Calculated properties

PBEsol gives O4 Ta1 W1 (I4̄m2) (pressure: 12 GPa) a density of states within about 0.2 eV of the Fermi energy of 0.206 states/eV per atom.

LDA predicts that beta-NaFeO2-type MgSiN₂ (uniaxial ε_[100] = +2%, ε_⊥ = 0) has a calculated lowest direct bandgap of 4.207 eV. When MgSiN2 (Pna21) is measured, the smallest direct gap is 6.35 eV (film, optical transmittance).

HSEsol gives S4 Sn1 V1 (P2/m) a magnetization M of 0.2 Bohr magnetons per atom.

PBEsol gives Ca1 Fe2 O4 (Cmcm) (uniaxial ε_[001] = +2%, ε_⊥ = 0) a density of states within about 0.4 eV of the Fermi energy of 0.658 states/eV per atom, a spin polarization ratio near the Fermi energy of -29.72 %, a highest spin moment of any atom of 3.286 μ_B and a uniaxial stress (+ tensile, − compressive) of 4.517 GPa. When unstrained Ca1 Fe2 O4 (Pnma) is measured, the ordered moment is 4 μB (for Fe, 4.2 K).